Q: What does DFT (PBEsol) give for Bi2PdBaO6 (R3, no. 146) (remark: without LO-TO splitting)?
A: The highest zone-center phonon frequency is 598 cm-1.

Task: estimate the DFT (PBEsol) result for Tl2ZnSiSe4 (I-42m, no. 121).
Answer: lowest optical phonon at the zone centre (negative if imaginary) 15.55 cm⁻¹

Q: What does DFT (r2SCAN) give for Cu3AsS4 (P-43m, no. 215) (-2% [110] uniaxial strain)?
A: The volume is 18.0 Å³/atom.
When unstrained Cu3AsS4 (Pmn21) is measured, the volume is 18.46 Å³/atom (diffraction).

Q: What does PBEsol+DMFT give for Ru3V (P63/mmc, no. 194)?
A: The largest lasting moment of a d shell in the paramagnet is 0.268 μB, the largest instantaneous moment of a d shell is 1.858 μB and the mass enhancement of the quasiparticles is 1.227.

Task: estimate the rMS-RPBEl result for Co7Ir (Fm-3m, no. 225).
Answer: net magnetic moment 1.71 μB/atom

Task: estimate the DFT (LDA) result for stannite SnZnCu2S4.
Answer: volume 18.8 Å³/atom
Experiment gives SnZnCu2S4 (I-4) a volume of 20.02 Å³/atom (293 K, diffraction).

Q: What does rigid-ion Morse (force field) give for Sn2ScLiO6 (R3, no. 146) ([0001] axis strained by +2.4%, remaining dimensions unchanged)?
A: The lowest optical phonon at the zone centre (negative if imaginary) is 157.7 cm⁻¹.

Task: estimate the hybrid DFT (HSE06) result for Heusler Co2MnSb (Fm-3m) (at 3 GPa).
Answer: volume 13.2 Å³/atom

Task: estimate the PET-OMat-S (machine-learned potential) result for Sr2BaS3 (Immm, no. 71).
Answer: bulk modulus 38 GPa

Q: What does DFT (LDA) give for Sn2TeSe2S4 (C2, no. 5)?
A: The formation energy is -0.28 eV/atom.

Q: What does DFT (r2SCAN) give for InBi (P4/nmm) (+0.8% biaxial strain in the (001) plane) (remark: doubtful: it relaxed to a cell whose proportions differ from the given one's by over 8%)?
A: The lowest optical phonon at the zone centre (negative if imaginary) is 39.91 cm⁻¹.

Q: What does DFT (r2SCAN) give for In4Al3NP6 (R3m) (on the lattice of Ga4Al3NP6) (remark: without LO-TO splitting)?
A: The highest zone-center phonon frequency is 614 cm-1.